Calculated properties

Mg2RuSi2 in C2/m by r²SCAN -> electrical resistivity of a square nanowire 8 nm wide at room temperature (r2SCAN, with any SOC correction) 38.0 micro-ohm cm, Drude relaxation time at room temperature (r2SCAN, with any spin-orbit correction) 12.1 fs, phonon contribution to the electrical resistivity at 77 K (Ziman formula) 3.63 micro-ohm cm, r²SCAN intraband plasma frequency with spin-orbit coupling correction, if any 3.64 eV, d ln ρe-ph/dT at room temperature (r2SCAN, SOC-corrected where applicable) 0.389 % per K, maximum-to-minimum directional resistivity ratio from r2SCAN with any spin-orbit coupling correction 1.78
Pr2B5 in C2/c by r²SCAN -> atomic volume 13.9 Å3/atom; vs measured: volume 13.57 Å³/atom (diffraction)